First-principles data

DFT (PBE) run on rutile TiO2 (P42/mnm) finished: mean atomic volume = 10.7 A^3/atom [experiment: volume = 10.38 Å³/atom (diffraction)]
PET-OMAD-S (machine-learned potential) run on TiMoSiGe (P-6m2), 2 + 2 superlattice finished: mean atomic volume = 15.2 A^3/atom
EAM (force field) run on cubic NiTa2 (Fm-3m) finished: mean atomic volume = 16.7 A^3/atom [experiment: NiTa2 (I4/mcm): volume = 15.55 Å³/atom (diffraction)]
rev-vdW-DF2 run on hexagonal Ti2MoWSe8 (P-6m2), 1 + 1 superlattice finished: mean atomic volume = 21.2 A^3/atom
PBE+D3(BJ)-ATM run on TiWO4 (P-421m), 2 + 2 superlattice finished: mean atomic volume = 11.0 A^3/atom
DFT (PBEsol) run on hexagonal Ag3Au3Sn2 (P-6m2) finished: mean atomic volume = 18.3 A^3/atom
MACE-MPA-0 (machine-learned potential) run on trigonal AlGaCO (P3m1), 3 + 3 superlattice finished: mean atomic volume = 12.2 A^3/atom
GFN1-xTB (tight binding) run on Al3Ga3P2As4 (Pmn21), 2 + 2 superlattice finished: mean atomic volume = 22.4 A^3/atom